CaTl2I4 [C2/m] was studied in SevenNet-l3i5 (machine-learned potential) (remark: without LO-TO splitting), where its top zone-centre optical mode equals 152 cm⁻¹. YScGa [P4/nmm] was studied in PBEsol+SOC, where its density of states within about 0.4 eV of the Fermi energy equals 1.268 states/eV per atom. Within HSE06, the ScCuSnS3(110) surface [Cmc2_1] (d_slab = 10.8 Å) is found to have a calculated minimum direct band gap of 2.410 eV. Within HISS, the Nb4NiInC2(11-20) surface [P-6m2] (d_slab = 4.7 Å) (remark: doubtful: it includes the strain energy of another functional's geometry) is found to have a surface energy σ of 2.49 J m-2. A neutral aluminum-on-arsenic antisite (site 2 of 2) in Al7As4Sb3 [Imm2] (28-atom supercell, referenced to the pure elements) was studied in LAK (remark: doubtful: it includes the strain energy of another functional's geometry), where its defect formation energy equals 3.78 eV. As measured, GdCu4In (F-43m) has a = 7.233 Å (295 K, powder X-ray diffraction). GdCu4In [F-43m] was studied in PBEsol, where its unit cell dimension a equals 7.158 Å. the Zr2TaRh(110) surface [P4/mmm] (d_slab = 9.3 Å) was studied in r2SCAN, where its work function Φ equals 4.03 eV. Magnesium incorporated on the tantalum sublattice in TaSi2 (tantalum disilicide) [P3_112] (1/9 substitution) was studied in PBEsol, where its ΔE_sub equals 2.63 eV.